First-principles data

When SrCuSeF in P4/nmm is calculated with r2SCANh, the calculated direct gap E_g^dir is 2.45 eV, the calculated density is 5.70 g/cc and the signed distance to the hull of all other phases (positive above) is -39 meV/atom. In experiments on SrCuSeF (P4/nmm), the optical gap is 2.8 eV (at an unstated temperature, by optical transmission, on a film).

We ran r²SCAN on rhombohedral CaRb3AsI2 in R3m, rhombohedral and found that its calculated direct gap E_g^dir is 1.77 eV.

When orthorhombic InAgTl4Te4 in I222, orthorhombic is calculated with HSE06, the calculated direct gap E_g^dir is 1.51 eV.

We ran HSEsol on tetragonal SnIn4TeBr4 in I4/m, tetragonal and found that its calculated direct gap E_g^dir is 1.29 eV, its calculated density is 5.13 g/cc and its signed distance to the hull of all other phases (positive above) is 83 meV/atom.